Simulation summary

At the PET-OMAD-S (machine-learned potential) level, Zr5SiN8 (R-3m) shows a volume of 12.5 Å³ per atom. According to r2SCAN, CuAu-ordered InGaSb2 (P-4m2, no. 115) has a volume of 32.0 Å³ per atom. At the rigid-ion Morse (force field) level, orthorhombic Ba2ZrTiO6 (Amm2, no. 38) (biaxially strained by +1% in the (001) plane) (remark: doubtful) shows a volume of 14.0 Å³ per atom. At the MS2 level, rhombohedral Al2PAs (R3m, no. 160) shows a volume of 21.6 Å³ per atom. At the PBEsol level, trigonal Na6S5O (P3, no. 143) (uniaxial strain ε = +1% along [1-100]) shows a volume of 21.6 Å³ per atom. At the PBE+U level, hexagonal NaEuSn (P6_3mc, no. 186) shows a volume of 32.0 Å³ per atom. According to PBE+D3(BJ), monoclinic MoCrS6 (Pm, no. 6) has a volume of 24.6 Å³ per atom. According to PBE, monoclinic AlInGa4As6 (Cm, no. 8) has a volume of 25.1 Å³ per atom. At the SevenNet-0 (machine-learned potential) level, CsCuCl3 (C2221) (-1% biaxial strain in the (001) plane) shows a volume of 28.5 Å³ per atom. As measured, unstrained CsCuCl3 (P6122) has a volume of 26.94 Å³/atom (diffraction). At the PW91 level, orthorhombic W2MoO9 (Cmmm, no. 65) (biaxially strained by +0.8% in the (001) plane) shows a volume of 15.6 Å³ per atom. At the TPSS level, cubic lanthanum vanadium trioxide (LaVO3) (Pm-3m, no. 221) (remark: not the ground state; doubtful) shows a volume of 11.9 Å³ per atom. In the lab, it shows a volume of 11.96 Å³/atom (diffraction). At the PW91 level, rhombohedral HgZnSeTe (R3m, no. 160) (uniaxial strain ε = -3% along [0001]) shows a volume of 29.0 Å³ per atom. At the rigid-ion Morse (force field) level, orthorhombic SnGeSi2O8 (Imm2, no. 44) (biaxially strained by -2% in the (001) plane) shows a volume of 9.3 Å³ per atom. According to PET-MAD-S 1.6 (machine-learned potential), orthorhombic Ca3La3Sn2 (Pmmm, no. 47) has a volume of 31.8 Å³ per atom. According to revPBE, monoclinic ZrWSn2Se4S4 (C2/m, no. 12) (biaxially strained by +1.5% in the (100) plane) has a volume of 27.8 Å³ per atom. According to PBE, tetragonal BaPt2S3 (P4_12_12, no. 92) (biaxially strained by -1.6% in the (001) plane) has a volume of 23.9 Å³ per atom. Experimentally, unstrained BaPt2S3 (P41212) has a volume of 23.55 Å³/atom (diffraction). According to PBE, rhombohedral Sn5Ge2Si3 (R3m, no. 160) (uniaxial strain ε = -1.5% along [0001]) has a volume of 28.6 Å³ per atom. According to PBE, Er2Mn3Ge5 (Ibam) has a volume of 16.7 Å³ per atom. According to Stillinger-Weber (force field), monoclinic CdZnSSe (Cm, no. 8) (biaxially strained by -1.5% in the (010) plane) has a volume of 23.3 Å³ per atom. At the PBEsol level, ZrMoN2 (R-3m) (at 20 GPa) shows a volume of 10.1 Å³ per atom. According to rev-vdW-DF2, trigonal Sn2GeSe6 (P-31m, no. 162) (biaxially strained by +1.2% in the (0001) plane) has a volume of 25.6 Å³ per atom. At the GFN1-xTB (tight binding) level, pyrite-type ruthenia (under 3 GPa) shows a volume of 9.6 Å³ per atom. In the lab, RuO2 (P42/mnm) at ambient pressure shows a volume of 10.46 Å³/atom (diffraction). According to PBEsol, VSi5C6 (P-4m2) (+1.5% uniaxial strain along [001]) has a volume of 10.6 Å³ per atom. According to PBE, rhombohedral HfWCN (R3m, no. 160) (under 5 GPa) has a volume of 11.0 Å³ per atom.